Calculated properties

tetragonal Mg<sub>2</sub>PbGeAs<sub>4</sub> (I-4)
functional: DFT (r2SCAN)
average volume per atom: 26.9 Å3/atom

orthorhombic In<sub>2</sub>Ga<sub>2</sub>AlAs<sub>5</sub> (Imm2)
functional: DFT (LDA)
average volume per atom: 24.2 Å3/atom

rhombohedral zinc hexafluorozirconate (R-3), +0.8% uniaxial strain along [0001]
functional: DFT-PBEsol
average volume per atom: 16.2 Å3/atom

cubic Na<sub>3</sub>LiH<sub>4</sub> (Pm-3m)
functional: DFT (LDA)
average volume per atom: 11.8 Å3/atom

cubic K<sub>2</sub>RbIrH<sub>6</sub> (Fm-3m)
functional: DFT (r2SCAN)
average volume per atom: 15.3 Å3/atom

tetragonal RbNaSe (P4/nmm)
functional: SCAN
average volume per atom: 30.7 Å3/atom

NiAsTe (Pmn21)
functional: TM
average volume per atom: 18.8 Å3/atom

IrPtAl2 (Cmmm)
functional: MACE-MPA-0 (machine-learned potential)
average volume per atom: 14.2 Å3/atom

rhombohedral Li<sub>5</sub>H<sub>4</sub>F (R-3m)
functional: DFT-PBEsol
average volume per atom: 8.0 Å3/atom

hexagonal Mg<sub>3</sub>Y<sub>3</sub>PdSi<sub>2</sub> (P-62m)
functional: PET-OMat-S (machine-learned potential)
average volume per atom: 21.5 Å3/atom

trigonal Cd<sub>2</sub>HgZn<sub>3</sub>O<sub>6</sub> (P3m1)
functional: DFT (r2SCAN)
average volume per atom: 14.0 Å3/atom

IrAlO4 (I41md)
functional: rMS-RPBEl
average volume per atom: 10.0 Å3/atom

orthorhombic MgCd<sub>4</sub>S<sub>2</sub>Se<sub>3</sub> (Imm2)
functional: DFT (r2SCAN)
average volume per atom: 26.9 Å3/atom

rhombohedral Y<sub>2</sub>InN (R-3m)
functional: SG4
average volume per atom: 20.5 Å3/atom

NaAuSe2 (C2/m)
functional: vdW-DF
remark: doubtful: it relaxed to a cell whose proportions differ from the given one's by over 8%
average volume per atom: 28.6 Å3/atom
experiment: NaAuSe2 (P21/c): volume = 23.74 Å³/atom (diffraction)

tetragonal ZnMnSn (P4/nmm)
functional: DFT-PBEsol
remark: not the ground state
average volume per atom: 16.4 Å3/atom